Calculated properties

1. Zn2P2S6 in C2/m: DFT-r2SCAN crystal cohesive energy 3.25 eV per atom
2. pyrope garnet Mg3Al2Si3O12: r²SCAN+D4 (remark: the highest polar mode's) frequency of the q = 0 transverse optical mode 984 cm⁻¹
3. Nb4AlC3 in P63/mmc: DFT-PBEsol formation energy -0.6 eV per atom
4. CaF2 in Fm-3m: r²SCAN+D3 lattice constant a 5.420 angstrom; vs measured: a = 5.463 Å (cubic, 300 K)
5. C54-TiSi2: rev-vdW-DF2 lattice constant a 4.801 angstrom, b-axis length 8.251 angstrom, c lattice constant 8.545 angstrom; vs measured: a = 4.8, b = 8.27, c = 8.55 Å (quoted from Rosenkranz and Frommeyer, on the paper's own axes)
6. rock-salt SrTe in Fm-3m: HSEsol formation energy -2.0 eV per atom
7. Heusler Ni2NbGa in Fm-3m: revTPSS cell volume per atom 13 Å³/atom
8. MnSiO3 clinopyroxene: DFT-PBEsol isotropic shear modulus 38.8 GPa, aggregate Young's modulus 100 GPa, polycrystalline Poisson's ratio ν 0.291, elastic constant C11 111 GPa, elastic constant C12 47.0 GPa, elastic constant C13 60.7 GPa
9. GdAs in Fm-3m: DFT-HSE06 formation energy -1.7 eV per atom; vs measured: formation enthalpy = -74.4 kcal/mol (NaCl structure)
10. Ba2V2Te2O11 in P21/m: r²SCAN+rVV10, corrected for spin-orbit coupling formation energy -2.4 eV per atom
11. AgCd2GaS4 in Pmn21: optB88-vdW lattice constant a 8.210 angstrom, b-axis length 6.965 angstrom, c lattice constant 6.682 angstrom; vs measured: a = 8.139, b = 6.939, c = 6.601 Å (on the paper's own axes)
12. Fe2Ge3 in P-4c2: revTPSS formation energy -0.2 eV per atom
13. α-Na3AlF6: LAK formation energy -3.5 eV per atom; vs measured: formation enthalpy = -3283 kJ/mol, or -3.4028 eV/atom (cryolite, 298.15 K)
14. Re2P in Pnma: vdW-DF2 lattice constant a 5.663 angstrom, b-axis length 3.045 angstrom, c lattice constant 10.410 angstrom; vs measured: a = 5.54, b = 2.939, c = 10.04 Å (diffraction, on the paper's own axes)
15. Heusler Ni2HfAl: vdW-DF2 total magnetic moment per atom 0.0 μB per atom
16. mullite-type BiMn2O5: BEEF-vdW theoretical min. direct gap 1.16 eV; vs measured: band gap = 1.2 eV (approximate value)
17. NH6AsO4 in I-42d: optB86b-vdW cell volume per atom 9 Å³/atom; vs measured: volume = 9.53 Å³/atom (diffraction)
18. FeB-type HfSi in Pnma: DFT-PBE lattice constant a 6.905 angstrom, b-axis length 3.793 angstrom, c lattice constant 5.250 angstrom; vs measured: a = 6.889, b = 3.772, c = 5.223 Å (diffraction, on the paper's own axes)
19. LiBH4 in Pnma: LAK formation energy -0.4 eV per atom; vs measured: formation enthalpy = -190.8 kJ/mol (298 K)
20. D022 VAl3: DFT-PBEsol cell volume per atom 14 Å³/atom
21. kyawthuite (BiSbO4) in C2/c: DFT-HSE06 highest phonon frequency as q → 0 including the nonanalytic term 801 cm⁻¹
22. antifluorite K2Te: r²SCAN+rVV10 theoretical min. direct gap 2.60 eV
23. CsOH in Cmc21: DFT-PBEsol lattice constant a 4.304 angstrom, b-axis length 11.115 angstrom, c lattice constant 4.385 angstrom
24. tetragonal Na3PS4 in P-421c: B3LYP (remark: the highest polar mode's) frequency of the q = 0 transverse optical mode 550 cm⁻¹
25. Ni2SiO4 in Fd-3m: PBE+D3 (remark: D3 may have made this false) isotropic shear modulus 89.5 GPa, aggregate Young's modulus 236 GPa, polycrystalline Poisson's ratio ν 0.321, elastic constant C11 348 GPa, elastic constant C12 155 GPa, elastic constant C13 155 GPa; vs measured: shear modulus = 106 GPa (spinel, single crystal, 298 K), C11 = 366 GPa (spinel, single crystal, 298 K), C12 = 155 GPa (single crystal, 293 K, Brillouin spectroscopy); Ni2SiO4 (olivine, Pnma): Poisson's ratio = 0.29 (single crystal, 298 K, Hill average of single-crystal constants, Brillouin scattering)
26. Lu5Ge3 in P63/mcm: vdW-DF3-opt2 cell volume per atom 23 Å³/atom
27. EuF3 in Pnma: vdW-DF-cx formation energy -3.7 eV per atom; vs measured: formation enthalpy = -1619 kJ/mol
28. Ba3InS4Cl in I4/mcm: SCAN lattice constant a 8.390 angstrom, c lattice constant 14.468 angstrom; vs measured: a = 8.361, c = 14.381 Å (296 K, diffraction)
29. Pd in Fm-3m: rVV10 total magnetic moment per atom 0.4 μB per atom
30. CaFeSi2O6 hedenbergite: PBE0 lattice constant a 9.864 angstrom, b-axis length 9.055 angstrom, c lattice constant 5.268 angstrom, unit-cell angle β 105.10 degrees; vs measured: a = 9.843, b = 9.007, c = 5.24 Å (1.4 K, powder neutron diffraction, on the paper's own axes)
31. cubic Laves phase LuAl2 in Fd-3m: optB88-vdW formation energy -0.5 eV per atom
32. ZnCr2O4 in Fd-3m: DFT-HSE06 bulk modulus K 200 GPa; vs measured: bulk modulus = 183.1 GPa (spinel)